When Co2In2SnSb (Cm) is calculated with HSE06, the calculated bandgap energy is 0.0 eV.
When the (100) SrCoRuGe2 surface (I-4m2) (8.2 Å film) is calculated with LDA, the electron affinity (EA) is 4.2 eV.
We ran PBEsol on a neutral Ni monovacancy in TiPd6Ni (P4/mmm) (32-atom cell) (remark: doubtful: the cells may be in different spin or electronic states, so their differences needn't come from the stated change) and found that its total spin moment m_s of the cell is 1.008 Bohr magnetons.
We ran LDA on the (101) Mg2TiAu3 surface (P4/mmm) (9.1 Å film) and found that its WF is 3.7 eV.
When a neutral As monovacancy (site 3 of 5) in In6As5Sb (C2) (36-atom cell, from the pure elements) is calculated with HSE06 (remark: doubtful: it includes the strain energy of another functional's geometry), the energy of formation is 2.9 eV.
We ran HSE06 on a neutral N monovacancy (next to 1 Hf, 1 Ti and 4 V) in HfTi2VN4 (P4mm) (32-atom cell, from the pure elements) (remark: doubtful: it includes the strain energy of another functional's geometry) and found that its energy of formation is 1.4 eV.
We ran PBEsol on the (001) thallium astatide surface (Fm-3m) (10.5 Å film) and found that its electron affinity (EA) is 3.4 eV.
We ran r2SCAN on NaNiAsO4 (P-1) and found that its maximum local spin moment is 1.689 Bohr magnetons.
When Ti2W2AlC3 (P63mc) is calculated with r²SCAN+SOC, the mean density of states in a window of roughly ±0.4 eV centred on E_F is 0.282 states/eV per atom.
When the (11-20) Sc2CS surface (P6_3/mmc) (3.4 Å film) is calculated with PBEsol, the surface energy σ is 1.4 J m⁻².
We ran HSE06 on K2CoF2Br2 (C2/m) and found that its calculated largest gap near E_F is 4.676 eV, its calculated occupied-unoccupied gap is 4.676 eV and its maximum local spin moment is 2.715 Bohr magnetons.
We ran AM05 on the (111) cesium hexachloroosmate surface (Fm-3m) (11.7 Å film) (remark: doubtful: it includes the strain energy of another functional's geometry) and found that its surface energy σ is 0.1 J m⁻².
When a sheet of Hf2TiS4Se2 (C2/m) (1 layer) is calculated with SevenNet-0+D3(BJ) (machine-learned potential), the E_form is -1.4 eV atom⁻¹.
When Pd2Ag2Al (I4/mmm) is calculated with EAM (force field) (remark: doubtful: it relaxed to a cell whose proportions differ from the given one's by over 8%), the mean atomic volume is 16 Å3/atom.
We ran HSE06 on MgLaSn (I4/mmm) (remark: doubtful: the average over energy may be far from the value at the Fermi level itself, and can even change the other way) and found that its mean density of states in a window of roughly ±0.4 eV centred on E_F is 0.385 states/eV per atom.
When the (11-20) SrMnF6 surface (R-3m) (3.6 Å film) is calculated with HISS, the maximum local spin moment is 2.688 Bohr magnetons.
When a neutral Ta monovacancy (site 2 of 3) in Ta3Mo (Pmma) (32-atom cell, Mo-rich) is calculated with SevenNet-0 (machine-learned potential), the energy of formation is 2.3 eV.
In experiments on MnO2 (β, P42/mnm), the work function is 5.38 eV (pyrolytic, n-type, high vacuum after heat treatment). When the (001) gamma-manganese dioxide surface (C2/m) (19.6 Å film) is calculated with PBEsol (remark: not the ground state; doubtful), the WF is 6.7 eV.
We ran r2SCAN on Ti2MoMn3 (P4/mmm) and found that its mean atomic volume is 13 Å3/atom.
When ordered ZrS1.75Se0.25 (Cm) is calculated with LDA (remark: doubtful: it includes the strain energy of another functional's geometry), the E_form is -1.6 eV atom⁻¹.
When Na substituting for Ca in CaIrInGa2Al (Pmma) (1 in 4) is calculated with PBEsol, the mean density of states in a window of roughly ±0.4 eV centred on E_F is 0.294 states/eV per atom.
We ran PBEsol on the (001) Sc2SbS surface (Pnma) (13.1 Å film) and found that its WF is 2.4 eV.
When Ag substituting for Mo in TiTa2Mo6 (P-31m) (1 in 18) is calculated with r²SCAN+rVV10, the substitutional energy is 2.3 eV.
In experiments on PrRuSi (P4/nmm), the ordered moment is 2.67 μB (for Pr, neutron diffraction). We ran BEEF-vdW on PrRuSi (P4/nmm) and found that its mean density of states in a window of roughly ±0.4 eV centred on E_F is 1.610 states/eV per atom, its near-E_F spin polarization is 61.63 % and its maximum local spin moment is 2.169 Bohr magnetons.
When the (110) Zr5RuCo4 surface (P4/mmm) (6.7 Å film) is calculated with HSE06 (remark: doubtful), the WF is 4.0 eV.
We ran HSEsol on Ta substituting for Ti (next to 8 Ir and 4 Ti) in Ti5MnIr6 (P2/m) (1 in 10) (remark: not the ground state) and found that its mean density of states in a window of roughly ±0.4 eV centred on E_F is 0.365 states/eV per atom, its near-E_F spin polarization is -7.93 %, its total spin moment m_s of the cell is 9.899 Bohr magnetons and its maximum local spin moment is 4.261 Bohr magnetons.
We ran HSE03 on the (100) ordered Mg0.2Cd0.8O surface (I-4) (11.8 Å film) and found that its VBM depth below vacuum is 6.2 eV.
When ErTl (Pm-3m) is calculated with MS0, the magnetization M is 1.5 Bohr magnetons per atom.
We ran BEEF-vdW on FeCo2PdNi4 (P-4m2) and found that its mean density of states in a window of roughly ±0.4 eV centred on E_F is 1.097 states/eV per atom, its near-E_F spin polarization is -66.72 % and its maximum local spin moment is 2.718 Bohr magnetons.
When the (11-20) HfTa2NbN4 surface (P3m1) (7.5 Å film) is calculated with PBEsol, the WF is 4.1 eV.
We ran r2SCAN on Al substituting for In in Ge2BiInTe5 (P3m1) (1 in 4) and found that its mean density of states in a window of roughly ±0.4 eV centred on E_F is 0.252 states/eV per atom.
When HfNb2Si2C5 (Cm) is calculated with PBEsol+DMFT, the largest paramagnetic-state d-shell local moment at long times is 0.093 Bohr magnetons and the maximum short-time (τ = 0) d-shell moment is 1.620 Bohr magnetons.